Calculated properties

Ni2Cu (P-3m1) / r2SCAN-L / mean atomic volume: 11.0 Å^3/atom
monoclinic As2CaO8Ti (C2/m, no. 12) / HSE06 hybrid DFT / average Ca-site bond length (6 nearest neighbors): 2.449 Å
NiNb2S4Se2 (C2/m), +3.6% shear strain between [001] and [010] / r2SCAN+D3(BJ) / average nearest-neighbor distance: 2.338 Å / shortest bond length from S to its first coordination sphere: 2.172 Å / longest S–X distance (X = first-shell neighbor): 2.597 Å
C5H6N2O4 (P-1), +3% biaxial strain in the (010) plane, other dimensions held / r2SCAN+D3(BJ) / elastic strain energy: 1.279 meV per atom / mean in-plane stress σ∥ (positive = tensile): 0.700 GPa
rhombohedral Al4GaZn3 (R-3m, no. 166), applied [1-100]–[11-20] shear of +3.6% / PET-OMAD-S (machine-learned potential) / elastic strain energy: 1.562 meV per atom / σ_shear: 0.850 GPa
Hf4MoS8Te2 (P3m1) / DFT (PBEsol) (remark: doubtful: it includes the strain energy of another functional's geometry) / formation energy from the elements: -1.29 eV atom⁻¹
Cd2ZnWO6 (P21/c), +1.5% shear strain between [001] and [010] / HSE06 hybrid DFT / calculated minimum direct band gap: 3.988 eV / elastic strain energy: 0.503 meV per atom / σ_shear: 0.920 GPa
tetragonal copper(II) oxide (P4_2/mmc, no. 131), (110) in-plane biaxial strain of +1.5% / optB86b-vdW / mean atomic volume: 11.0 Å^3/atom [experiment: unstrained CuO (C2/c): volume = 10.13 Å³/atom (diffraction)]
trigonal AsHf4PSb2 (P-3m1, no. 164) / r2SCAN+SOC / mean atomic volume: 21.1 Å^3/atom
cubic AsCoPt (F-43m, no. 216) / WC / formation energy from the elements: -0.08 eV atom⁻¹
Ir4SiGe (Pmn21) / r2SCAN meta-GGA / a-axis lattice constant: 4.023 Å / unit cell dimension b: 5.344 Å / c-axis lattice parameter: 7.732 Å / D_calc: 17.37 g/cm3 / average nearest-neighbor distance: 2.453 Å / shortest bond length from Si to its first coordination sphere: 2.402 Å
monoclinic Cu2Se4TiTl2 (C2/m, no. 12) / HSE06 hybrid DFT (remark: doubtful: it includes the strain energy of another functional's geometry) / formation energy from the elements: -0.67 eV atom⁻¹
triclinic O12Se4SnTi (P-1, no. 2) / DFT (PBEsol) / direction-averaged hole mass mh (harmonic mean): 2.301 m0
trigonal Al3As4In3N2 (P3m1, no. 156) / HSE06 hybrid DFT / near-Fermi-level density of states (DOS, window half-width ≈ 0.4 eV): 0.061 states/eV per atom
Mn4CuAgGa2 (Pm) / DFT (PBEsol) / formation energy from the elements: 0.00 eV atom⁻¹
trigonal Au2CoInSn (P3m1, no. 156), NM calculation / rMS-RPBEl / mean atomic volume: 18.9 Å^3/atom
hexagonal NaRbS4Sc2 (P-6m2, no. 187) / HSE06 hybrid DFT / mean atomic volume: 22.3 Å^3/atom
tetragonal AuCuF2Pb2S2 (P-4m2, no. 115) / DFT-LDA (remark: doubtful: it includes the strain energy of another functional's geometry) / formation energy from the elements: -1.04 eV atom⁻¹
TiFe4In (F-43m) / DFT (PBEsol) (remark: doubtful) / mean atomic volume: 12.8 Å^3/atom
La2Ir4GaPb3 (P-4m2) / DFT (PBEsol) / formation energy from the elements: -0.22 eV atom⁻¹
Sc2InGaN4 (Ima2) / WC (remark: doubtful: it includes the strain energy of another functional's geometry) / formation energy from the elements: -1.15 eV atom⁻¹
triclinic C4CrHfZr2 (P-1, no. 2), atomic ordering with C2/m symmetry / HSE03 / magnetic moment per atom: 0.26 Bohr magnetons per atom
Sc4AgNi2Hg (R-3m) / BEEF-vdW / formation energy from the elements: -0.31 eV atom⁻¹
NiAs-type titanium monotelluride, pressure: 1.5 GPa / N12 / near-Fermi-level density of states (DOS, window half-width ≈ 0.2 eV): 0.533 states/eV per atom / average band velocity magnitude at EF: 2.235 10⁵ m/s